Computed values

1. CsNaCdTe2 (I-4m2): DFT-PBEsol lowest zone-center optical phonon frequency (negative if imaginary) 45.29 cm⁻¹
2. LaAuSn (P63mc), -2% biaxial strain in the (0001) plane: PET-OMat-S (machine-learned potential) lowest zone-center optical phonon frequency (negative if imaginary) 37.10 cm⁻¹
3. 3R-CuAlO2, +1.6% uniaxial strain along [11-20]: DFT (r2SCAN) lowest zone-center optical phonon frequency (negative if imaginary) 158.0 cm⁻¹, relative permittivity ε_r (electronic contribution, averaged over directions) 5.213, polarization-averaged long-wavelength refractive index 2.283; vs observed: unstrained CuAlO2 (R-3m): electronic permittivity 3.6 (single crystal, along c, refractive index from interference fringes)
4. MgNiPd2 (P4/mmm): PET-OMat-S (machine-learned potential) lowest zone-center optical phonon frequency (negative if imaginary) 73.33 cm⁻¹
5. TaPtCu4 (F-43m): DFT (r2SCAN) lowest zone-center optical phonon frequency (negative if imaginary) 100.0 cm⁻¹
6. Na2PtI6 (R-3): r²SCAN+D3(BJ) lowest zone-center optical phonon frequency (negative if imaginary) 33.58 cm⁻¹
7. Zr2Mo2C3 (R-3m): PET-OMat-S (machine-learned potential) lowest zone-center optical phonon frequency (negative if imaginary) 100.1 cm⁻¹
8. BaRh2As2 (I4/mmm), on the lattice of BaRh2P2: HISS lowest zone-center optical phonon frequency (negative if imaginary) 102.1 cm⁻¹